| Compound | Symmetry | Method | Result | lab value |
|---|---|---|---|---|
| Hg2TiS2 | P-3m1 | a learned potential, on a structure that the potential relaxed and DFT didn't | volume of the MLFF-optimized structure without DFT optimization 21.49 Å³/atom; formation energy from a machine-learning potential on its own relaxed structure without DFT relaxation -0.808 eV atom⁻¹; machine-learned force field energy above the hull of competing phases (MLFF-optimised geometry, not optimised by DFT) 44 meV per atom | - |
| CaHBr | P4/nmm | r2SCAN+rVV10 | average in-plane hole effective mass 2.73 m_e | - |
| PaIO6 | R-3 | GGA-PBEsol | net magnetic moment μ 0.00 Bohr magnetons per atom | - |
| Ca2BN2I | R-3m | HSE | theoretical bandgap 3.79 eV | - |
| TiVC | R3m | r2SCAN, from the optical spectrum | plasma frequency of the Drude term 3.02 eV | - |
| LiNi3O4 | I4/mmm | r²SCAN | cell volume per atom 8.6 Å³/atom | - |
| LiSbS2 | Cc | r²SCAN | net magnetic moment μ 0.00 Bohr magnetons per atom | - |
| LiH3As2O7 | C2/m | r²SCAN | cell volume per atom 10.3 Å³/atom | - |
| ordered Hf0.5Ti0.5C | R-3m | r²SCAN | crystal density 9.17 g cm⁻³; E_hull (compound itself excluded from the hull) 47 meV per atom; atomisation energy per atom 7.55 eV atom⁻¹; N(EF) 0.12 per eV per atom | - |
| Ba2MgCd3 | R-3m | phonons alone in PBEsol, at 300 K | electron MFP at room temperature 2.0 nm | - |
| lithium cadmium borate (LiCdBO3) | P-6 | G0W0 from r2SCAN (with r2SCAN's spin-orbit coupling added) | theoretical minimum direct band gap (G0W0+SOC) 5.11 eV; theoretical Eg,dir − Eg (G0W0+SOC) 0.36 eV | - |
| Sn2S3 | R-3 | r2SCAN+rVV10 | cell volume per atom 25.0 Å³/atom | Sn2S3 (Pnma): volume = 23.34 Å³/atom (diffraction) |
| HgAsS3 | P-1 | r2SCAN+rVV10 | lowest zone-centre optical mode frequency 30 cm⁻¹; highest optical phonon frequency for q → 0 including the nonanalytic term 492 cm⁻¹ | - |
| Li2WO4·H2O | P1 | r²SCAN | crystal density 3.80 g cm⁻³; atomisation energy per atom 4.99 eV atom⁻¹ | - |
| NbOs | P4/mmm | GGA-PBEsol | cell volume per atom 15.8 Å³/atom | - |
| Li4ScSeBr5 | C2/m | r²SCAN | formation energy -1.75 eV atom⁻¹ | - |
| CaLu2Se4 | P2/m | HSE | theoretical bandgap 1.92 eV | - |
| DyPt3Be2 | P6/mmm | r²SCAN | crystal density 14.29 g cm⁻³; E_hull (compound itself excluded from the hull) -57 meV per atom; N(EF) 0.22 per eV per atom | - |
| lithium aluminum tetrabromide (LiAlBr4) | I-4 | r²SCAN | highest Γ-point phonon frequency without LO–TO splitting 396 cm⁻¹; dominant Raman peak position (120–400 cm⁻¹ window) 206 cm⁻¹; absolute Raman efficiency of the dominant line in the 120–400 cm⁻¹ window 111.8 10⁻⁹ per cm and steradian; combined scattering efficiency of all Raman peaks from 120 to 400 cm⁻¹ (longitudinal optical phonons omitted) 119.4 10⁻⁹ per cm and steradian; fraction of the full spectrum's integrated Raman intensity due to the strongest line from 120 to 400 cm⁻¹ 41 % | - |
| CsLaS2 | R-3m | DD-r2SCANH with spin-orbit coupling | DD-r²SCANH direct–fundamental gap difference Eg,dir − Eg 0.19 eV | - |
| Sr3In5 | Cmcm | r²SCAN | crystal density 5.54 g cm⁻³; E_hull (compound itself excluded from the hull) 3 meV per atom; atomisation energy per atom 2.78 eV atom⁻¹; N(EF) 0.28 per eV per atom | - |
| ScZrInN | P63mc | r²SCAN | spin polarization P of the electric current (P < 0 for minority spin) 0.0 %; ωp,min over all directions 0.88 eV; largest principal value of the plasma frequency tensor 4.42 eV; product of bulk resistivity and electron mean free path 23.9 10⁻¹⁶ Ω m²; minimum ρλ over the transport axes 16.3 10⁻¹⁶ Ω m²; resistivity scaling figure of merit ρ0 × λ (worst axis) 334.4 10⁻¹⁶ Ω m² | - |
| YGaGeO5 | P21 | r²SCAN | net magnetic moment μ 0.00 Bohr magnetons per atom | - |
| caesium hexachlorogermanate (Cs2GeCl6) | Fm-3m | rev-vdW-DF2 | cell volume per atom 29.4 Å³/atom | volume = 29.56 Å³/atom (diffraction) |